According to DFT-r2SCAN, trigonal Co6CrGa5 (P-3m1, No. 164) has a crystal density of 8.98 g/cc, a ΔE vs. competing phases of 13 meV/atom, an atomization energy per atom of 3.98 eV/atom and a Fermi-level density of states of 0.33 per eV per atom.

At the MPB, on r2SCAN with the gap of HSE06 level, monoclinic AgLaSe2 (P21/c, No. 14) shows a smallest distance between the centers of two waveguides for 1310 nm light of 1091 nm.

At the r2SCAN+rVV10 level, the (1 0 0) surface plane of cubic ordered Ta0.75Nb0.25 (Fm-3m, No. 225) shows a surface energy per unit area of 2.93 J m-2.

At the DFT-r2SCAN level, orthorhombic Ca2Ni3Si5 (Ibam, No. 72) shows a total magnetic moment per atom of 0.00 μB/atom.

According to DFT-HSE06, monoclinic AsGePZn (Cc, No. 9) has a total magnetic moment per atom of 0.00 μB/atom.

At the DFT-r2SCAN level, orthorhombic B4Mo2Ti3W (Amm2, No. 38) shows a calculated energy gap of 0.00 eV.

At the DFT-HSE06 level, Gd2S3-type scandium oxide shows a lattice thermal conductivity along the a axis at 300 K from the Boltzmann transport equation with HSE06 of 4.49 W/(m·K), a HSE06 phonon thermal conductivity in the b direction at 300 K from Boltzmann transport theory of 9.90 W/(m·K), a HSE06 lattice thermal conductivity κ_lat in the c direction at 300 K from the phonon Boltzmann equation of 4.58 W/(m·K), a mean free path above which phonons carry half of the heat at 300 K (Boltzmann transport, HSE06) of 7.3 nm, an average isotopically pure lattice thermal conductivity at 300 K (BTE, HSE06) of 6.33 W/(m·K) and a four-phonon scattering fraction for heat-carrying phonons at 300 K (BTE, HSE06) of 5.0 %. In the lab, Sc2O3 (Ia-3) shows a thermal conductivity of 18 W/(m K) (single crystal, undoped). In the lab, Sc2O3 (bixbyite, Ia-3) shows a thermal conductivity of 17 W/(m K) (298 K).

According to DFT-r2SCAN, tetragonal BaCo2N2 (I4/mcm, No. 140) has a crystal density of 5.73 g/cc, a ΔE vs. competing phases of 36 meV/atom, an atomization energy per atom of 4.59 eV/atom and a Fermi-level density of states of 0.21 per eV per atom.

According to DFT-r2SCAN, Sc2IrIn (P4/mmm) has a total magnetic moment per atom of 0.00 μB/atom.

According to DFT-HSE06, monoclinic Ag2Te3Zr (C2/m, No. 12) has a lattice thermal conductivity along the a axis at 300 K from the Boltzmann transport equation with HSE06 of 0.82 W/(m·K), a HSE06 phonon thermal conductivity in the b direction at 300 K from Boltzmann transport theory of 1.05 W/(m·K), a HSE06 lattice thermal conductivity κ_lat in the c direction at 300 K from the phonon Boltzmann equation of 0.69 W/(m·K), a mean free path above which phonons carry half of the heat at 300 K (Boltzmann transport, HSE06) of 35.7 nm, an average isotopically pure lattice thermal conductivity at 300 K (BTE, HSE06) of 0.86 W/(m·K) and a four-phonon scattering fraction for heat-carrying phonons at 300 K (BTE, HSE06) of 15.5 %.

According to r2SCAN+rVV10, monoclinic HgPdSr2 (P21/m, No. 11) has a crystal density of 6.73 g/cc, a ΔE vs. competing phases of 5 meV/atom, an atomization energy per atom of 2.85 eV/atom and a Fermi-level density of states of 0.64 per eV per atom.

According to DFT-r2SCAN, the (112) surface of NbNi5Cu2 (I4/mmm) (no spin) has an electron work function of 4.62 eV.

At the DFT-r2SCAN level, Ca2PrRh (Pnma) shows an E_form of -0.34 eV/atom.

According to DFT-r2SCAN, orthorhombic calcium zirconate (Pnma, No. 62) has an energy separation to the next conduction band at the CBM of 0.16 eV, a minimum splitting between the top two valence bands near the VBM of 0.00 eV, an effective hole mass m_h* along the direction of smallest mass of 1.35 m_0, a maximum eigenvalue of the hole effective-mass tensor of 6.10 m_0, an absolute VBM offset between spin channels of 0.00 eV and a VB1–VB2 splitting at the VBM of 0.07 eV.

At the DFT-r2SCAN level, orthorhombic CaO7Ti3 (Pnma, No. 62) shows a crystal density of 3.37 g/cc, a ΔE vs. competing phases of 92 meV/atom and an atomization energy per atom of 6.57 eV/atom.

According to DFT-r2SCAN, the (0001) surface plane of rhombohedral CoS6Ti3 (R-3, No. 148) has an electron work function of 4.50 eV.

According to Boltzmann equation in r2SCAN+U, tetragonal O9SrV4 (P4/n, No. 85) has a relative contribution of phonon coherences to the lattice thermal conductivity at 600 K (BTE, r2SCAN+U) of 16.87 % and an average frequency-normalised phonon broadening at 600 K from r2SCAN+U Boltzmann transport calculations of 2.90 %.

At the DFT-r2SCAN level, orthorhombic PdTh (Pnma, No. 62) shows an E_form of -0.77 eV/atom.

According to DFT-HSE06, BaCu(AsO4)F (P212121) (temperature: 300) (remark: without scattering by spins) has a lattice thermal conductivity along the most conductive direction at 300 K from the Boltzmann transport equation with HSE06 of 1.13 W/(m·K), an average isotopically pure lattice thermal conductivity at 300 K (BTE, HSE06) of 1.02 W/(m·K), a lattice thermal conductivity along the a axis at 300 K from the Boltzmann transport equation with HSE06 of 0.79 W/(m·K), a HSE06 phonon thermal conductivity in the b direction at 300 K from Boltzmann transport theory of 1.12 W/(m·K) and a HSE06 lattice thermal conductivity κ_lat in the c direction at 300 K from the phonon Boltzmann equation of 1.13 W/(m·K).

According to DFT-r2SCAN, the (0 1 1) surface plane of orthorhombic KI3 (potassium triiodide) (Pnma, No. 62) has a surface energy per unit area of 0.10 J m-2.

At the DFT-r2SCAN level, orthorhombic perovskite calcium iridate shows a largest site-resolved magnetic moment of 0.46 μ_B, a saturation magnetization of 0.20 T, a magnitude of the spin polarisation P at the Fermi energy of 82 % and an energy gain of the FM state over the most stable alternative spin configuration of 15 meV per magnetic atom. Experimentally, CaIrO3 (Cmcm) has a saturation moment per atom of 0.008 μB (polycrystal, 5 K, SQUID magnetometry).

According to DFT-r2SCAN, orthorhombic CuLa2Pd (Amm2, No. 38) has an E_form of -0.49 eV/atom.

At the DFT-r2SCAN level, rhombohedral CN3Y8 (R-3m, No. 166) shows a hyperbolic window width ΔE of 0.00 eV, a C* (CIE L*C*h) of 14, a CIELAB L* of 64, a red–green coordinate a* of 8, a b* component in CIE L*a*b* color space of 11 and a minimum plasma energy over polarizations of 1.90 eV.

According to DFT-r2SCAN, Pd2InTe (P-6m2) has a total magnetic moment per atom of 0.00 μB/atom.

According to DFT-r2SCAN, triclinic Na4TiO4 (sodium orthotitanate) (P-1, No. 2) has a bulk modulus B_0 of 58 GPa.

At the a learned potential, quasi-harmonic to first order, on a structure that the potential relaxed and DFT didn't level, ZrSiO4 (I41/amd) shows a MLIP-predicted CLTE at T = 300 K, averaged over the three axes of 2.5 ppm/°C, a mean linear thermal expansion coefficient from 300 to 1000 K predicted by a machine-learning potential of 3.6 ppm/°C, a Grüneisen γ (300 K, ML potential) of 0.68, a thermal pressure coefficient αK_T at 300 K (MLIP) of 1.71 MPa/K, a linear thermal expansion coefficient along the a axis at 300 K from a machine-learning potential of 1.7 ppm/°C and a linear thermal expansivity parallel to b at T = 300 K (machine-learned force field) of 1.7 ppm/°C. As measured, it has a linear thermal expansion coefficient of 4 10⁻⁶/K (zircon, ceramic, average), a Grüneisen parameter of 1.071 (zircon, 298 K) and a linear thermal expansion coefficient of 3.7 10⁻⁶/K (zircon, single crystal, in the basal plane).

At the DFT-r2SCAN level, Zr2PTe (R3m) shows a calculated energy gap of 0.00 eV.

At the r2SCAN+rVV10 level, orthorhombic Ho2Mg (Cmcm, No. 63) shows an imaginary part of the interband dielectric function averaged over 800–2500 nm of 31.9, a mean absorption cross section per unit volume of a small sphere in water at wavelengths from 700 to 1350 nm of 6.1 μm² per μm³ and a mean absorption cross section per unit volume of a small sphere in water at wavelengths from 400 to 700 nm of 16.5 μm² per μm³.

According to AMSET without the carriers' screening of phonons (r2SCAN's bands fitted to HSE06's, with spin-orbit coupling), trigonal HgMgSSe (P3m1, No. 156) has a ratio of POP to total scattering rate for holes in the pristine crystal at T = 900 K of 95 %, a p-type power factor anisotropy at 900 K (AMSET, best-axis peak over worst-axis value at the same doping) of 15.2, a p-type PF_max (AMSET, best axis, 900 K) of 11.3 μW/(cm K²), a hole conductivity σ_p from AMSET (10¹⁹ holes/cm³, 900 K) of 7 S/cm and a hole mobility at p = 10¹⁹ cm⁻³ and 900 K (AMSET) of 4 cm²/Vs.

At the r2SCAN+rVV10 level, orthorhombic CrSeBr (chromium selenide bromide) (Pmmn, No. 59) (remark: the magnetic order is undecided) shows a total magnetic moment per atom of 1.00 μB/atom.

At the r2SCAN+U level, rhombohedral Ca3O12Ti5 (R-3c, No. 167) shows a frequency of the lowest-lying optical mode of 110 cm^-1.

At the r2SCAN+U level, Ni2FePdO6 (R3) (remark: without scattering by electrons or spins; metallic, and in good metals electrons carry most of the heat; the lattice part leaves out scattering by electrons, so may be too high) shows a κ_ph,a (300 K, r2SCAN+U BTE) of 15.10 W/(m·K), a b-axis κ_L at 300 K from the phonon BTE with r2SCAN+U of 15.10 W/(m·K), a lattice thermal conductivity along the c axis at 300 K (BTE, r2SCAN+U) of 15.21 W/(m·K), a r2SCAN+U Boltzmann-transport lattice thermal conductivity κ_l along the highest-κ direction at 300 K of 15.21 W/(m·K) and an average lattice thermal conductivity of the isotopically pure crystal at 300 K (BTE, r2SCAN+U) of 15.33 W/(m·K).